DFT results

With PET-OMat-S (machine-learned potential), we obtain for GdTh2Fe9 (#160) a formation enthalpy of -0.03 eV per atom.

With WC, we obtain for a (101) slab of Cu2TlS2 (#139) (3.6 Å film) a N(E) within ~0.2 eV of EF of 0.309 states/eV per atom.

With DFT-PBE, we obtain for a substitutional vanadium dopant in Nb (1 in 32) a lattice parameter a of 3.301 angstrom, an average of the 8 shortest interatomic distances from the doping site of 2.819 angstrom and a change in average atomic volume of -0.744 %.

With SevenNet-0 (machine-learned potential), we obtain for a (0001) slab of InCu3O2 (#166) (9.7 Å film) a surface energy per unit area of 0.25 J/m².

Calculations on rhombohedral BaTiO3 (R3m) with DFT-PBE yield a calculated VBM–CBM gap of 2.63 eV. In the lab, BaTiO3 (P4mm) shows a band gap of 3.4 eV (bulk).

With HSEsol, we obtain for ScGaAlInO6 (R3) a calculated widest DOS gap near the Fermi level EF of 4.986 eV and a calculated E_LUMO − E_HOMO of 4.986 eV.

Calculations on PbSn2SSe2 (#164) with DFT-PBEsol (remark: doubtful) yield a polycrystalline shear modulus in the Voigt-Reuss-Hill approximation of 32.33 GPa, an E_VRH of 81.64 GPa, an elastic constant C11 of 98.44 GPa, an elastic constant C12 of 28.90 GPa, an elastic constant C13 of 44.82 GPa and an elastic constant C33 of 81.85 GPa.

Calculations on matlockite-type SrFBr (P4/nmm) with DFT-PBEsol yield a formation enthalpy of -3.19 eV per atom.

Calculations on a (001) slab of Co (#227) (7.5 Å film) with DFT-PBEsol yield a WF of 4.50 eV. When Co (P63/mmc) is measured, the work function is 5 eV (UPS).

Calculations on ZrSnO4 (Pmma) with DFT-PBEsol yield an average high-frequency dielectric constant of 3.137 and a direction-averaged n(0) of 1.771.

Calculations on W substituting for Ti in CrTiN2 (R-3m) (1 in 7) with DFT (r2SCAN) yield a lattice parameter a of 3.001 angstrom, a lattice constant c of 14.20 angstrom, an average of the 6 shortest interatomic distances from the doping site of 2.125 angstrom and a change in average atomic volume of 0.626 %.

With HSE06@PBE, we obtain for a neutral native germanium interstitial (Ge_i) in ordered Ge0.5Si2.5N4 (#6) (28-atom cell) a calculated widest DOS gap near the Fermi level EF of 3.036 eV and a calculated E_LUMO − E_HOMO of 1.057 eV.

With DFT (r2SCAN), we obtain for ordered Cd0.4Zn0.6S0.8Se0.2 (#8) a calculated widest DOS gap near the Fermi level EF of 1.276 eV and a calculated E_LUMO − E_HOMO of 1.276 eV.

Calculations on a substitutional cadmium impurity at the lithium site (CdLi) (next to 6 Ag, 2 Li and 4 Sn) in Li3Ag3Sn2 (#47) (1 in 12) with DFT-PBE yield a N(E) within ~0.4 eV of EF of 0.298 states/eV per atom.

Calculations on the (110) surface of TiNbSi4 (F222) (6.2 Å film) with DFT-PBE yield a N(E) within ~0.2 eV of EF of 0.649 states/eV per atom.

With DFT-PBE, we obtain for a substitutional zinc impurity at the silver site (ZnAg) in AgCuS (#62) (1 in 8) a lattice parameter a of 8.647 angstrom, a b of 3.988 angstrom, a lattice constant c of 6.637 angstrom, an average of the 2 shortest interatomic distances from the doping site of 2.448 angstrom and a change in average atomic volume of 2.568 %.

Calculations on the (10-10) surface of HfNb2Zr3C3N3 (P31m) (9.5 Å film) with DFT-PBE yield a WF of 3.51 eV.

With DFT-PBE, we obtain for ordered Al0.5In0.5GaO3 (#146) a CBM effective mass of 0.23 m_e.

Calculations on a substitutional silver impurity at the zinc site (AgZn) (site 1 of 2) in Pb2ZnO3 (#99) (1 in 4) with rev-vdW-DF2 yield a lattice parameter a of 4.048 angstrom, a lattice constant c of 13.06 angstrom, an average of the 4 shortest interatomic distances from the doping site of 2.144 angstrom and a change in average atomic volume of -0.567 %.

With DFT-PBEsol, we obtain for a substitutional vanadium impurity at the hafnium site in C15 HfZn2 (1 in 8) (remark: doubtful) a N(E) within ~0.4 eV of EF of 0.741 states/eV per atom, a spin polarisation in the vicinity of the Fermi level of -12.18 %, a total magnetic moment per cell of 3.939 Bohr magnetons and a highest spin magnetic moment among all atomic sites of 2.279 Bohr magnetons.

With PBE+D3(BJ), we obtain for a substitutional phosphorus impurity at the selenium site (P_Se) in ScVSe2Te2 (#187) (1 in 8) a substitutional energy of 0.95 eV.

Calculations on a (11-20) slab of AlBN2 (#156) (5.7 Å film) with hybrid DFT (HSE06) yield an IP of 5.87 eV.

Calculations on a neutral Al-on-P antisite (next to 3 Al and 1 In) in InAlPAs (P3m1) (36-atom cell) with DFT (r2SCAN) yield a total magnetic moment per cell of 2 Bohr magnetons and a highest spin magnetic moment among all atomic sites of 0.164 Bohr magnetons.

Calculations on a substitutional magnesium impurity at the aluminum site (MgAl) (site 3 of 4) in Al4BAs5 (#8) (1 in 12) with DFT (r2SCAN) yield a lattice parameter a of 6.756 angstrom, a b of 3.904 angstrom, a lattice constant c of 16.32 angstrom, an average of the 4 shortest interatomic distances from the doping site of 2.534 angstrom and a change in average atomic volume of 0.833 %.

With HSE06@PBE, we obtain for CsInI2 (P-3m1) a calculated lowest direct bandgap of 3.204 eV.

With DFT (LDA), we obtain for the (11-20) surface of NiFe (P-6m2) (8.6 Å film) a N(E) within ~0.2 eV of EF of 1.145 states/eV per atom and a highest spin magnetic moment among all atomic sites of 2.881 Bohr magnetons.

With DFT (LDA), we obtain for ordered Ga0.8Al0.2P (#119) a mh* (harmonic average over directions) of 0.215 m_e.

With EAM (force field), we obtain for L12 CuPt3 (Pm-3m) a volume per atom of 13.9 Å³/atom.

Calculations on a substitutional lanthanum impurity at the strontium site (LaSr) in cubic SrTiO3 (#221) (14.3% La) with DFT-PBE yield a lattice parameter a of 3.943 angstrom, an average of the 12 shortest interatomic distances from the doping site of 2.741 angstrom and a change in average atomic volume of 0.167 %.

Calculations on a substitutional mercury impurity at the aluminum site (HgAl) (site 1 of 2) in InGa3Al2Sb6 (#156) (16.7% Hg) with DFT (r2SCAN) yield a lattice parameter a of 4.382 angstrom, a lattice constant c of 21.84 angstrom, an average of the 4 shortest interatomic distances from the doping site of 2.785 angstrom and a change in average atomic volume of 0.503 %.

With DFT-PBEsol, we obtain for a (110) slab of B33 ZrNi (#63) (9.3 Å film) a surface energy per unit area of 2.17 J/m².

Calculations on YNbO4 (#4) with DFT-PBE yield a bulk modulus K of 134 GPa.